Computed values

| crystal | symmetry | case | measured | method | remark | result |
|---|---|---|---|---|---|---|
| rhombohedral Bi2Se3 | R-3m | - | highest zone-centre phonon = 174.5 cm⁻¹ (single crystal, Raman scattering) | r2SCAN+rVV10 | without LO-TO splitting | highest Γ-point phonon frequency 183 cm-1 |
| rhombohedral In2PSb | R3m, rhombohedral | - | - | PBEsol+D3(BJ) | - | calculated energy band gap 0.00 eV |
| rhombohedral zinc metasilicate | R32, rhombohedral | +2% biaxial strain in (0001), no Poisson relaxation | - | DFT (PBE) | - | E(ε) − E(0) 11.16 meV atom⁻¹; average of the two in-plane principal stresses (tension taken as positive) 9.758 GPa |
| GaAlO3 | Pm-3m | - | - | DFT (PBE) | - | ΔEf -1.56 eV atom⁻¹ |
| cubic NiCu | Pm-3m, cubic | - | - | EAM (force field) | without LO-TO splitting | highest Γ-point phonon frequency 236 cm-1 |
| hexagonal Mg3SeTe2 | P-6m2, hexagonal | - | - | MACE-MPA-0 (machine-learned potential) | doubtful: the cell is unstable against strain in DFT | elastic constant C11 79.97 GPa; elastic constant C12 31.92 GPa; elastic constant C13 24.91 GPa; elastic constant C33 113.7 GPa; elastic constant C44 -52.15 GPa |
| tetragonal ZnPbSe2 | P4mm, tetragonal | at 2 GPa | - | DFT (PBE) | - | N(E) within ~0.2 eV of EF 0.225 states/eV per atom; average Fermi velocity 5.610 10⁵ m/s |
| ferroelectric lithium tantalate | - | -1.2% (0001) biaxial strain | - | DFT (PBE) | - | conduction-band effective mass 1.02 m0 |